{"formula": "perovskite KCuF3", "sg": "I4/mcm", "xc": "GGA-PBE", "lattice constant a [Å]": 5.993, "lattice constant c [Å]": 7.918, "measured": "a = 5.855, c = 7.85 Å (tetragonal distorted perovskite, 298 K, larger tetragonal cell, X-ray powder diffraction)"}
{"formula": "RbTiO(PO4)", "sg": "Pna21", "xc": "r2SCAN+D4", "isotropic shear modulus [GPa]": 56.3, "isotropic Young's modulus [GPa]": 140, "isotropic Poisson's ratio": 0.245, "elastic constant C11 [GPa]": 170, "elastic constant C12 [GPa]": 45.2, "elastic constant C13 [GPa]": 50.7}
{"formula": "thorium sesquisulfide", "sg": "Pnma", "xc": "RPBE", "volume [Å³/atom]": 23.9, "measured": "volume = 23.61 Å³/atom (diffraction)"}
{"formula": "triclinic copper(II) tungstate", "xc": "rev-vdW-DF2", "remark": "in its own antiferromagnetic order", "net magnetic moment [μB/atom]": 0.00}
{"formula": "YCd4O(BO3)3", "sg": "Cm", "xc": "HSE06 hybrid DFT", "calculated least direct gap [eV]": 3.88}
{"formula": "antimony telluroiodide", "sg": "C2/m", "xc": "LAK", "formation energy [eV/atom]": -0.22, "measured": "formation enthalpy = -55.9 kJ/mol (at 298 K, by electromotive force measurements)"}
{"formula": "calcite-type ferric borate", "xc": "HSE06+D3", "remark": "D3 may have made this false", "calculated band gap [eV]": 3.71}
{"formula": "Li2Pt3B", "sg": "P4332", "xc": "r2SCAN meta-GGA", "volume [Å³/atom]": 13.0, "measured": "volume = 12.84 Å³/atom (diffraction)"}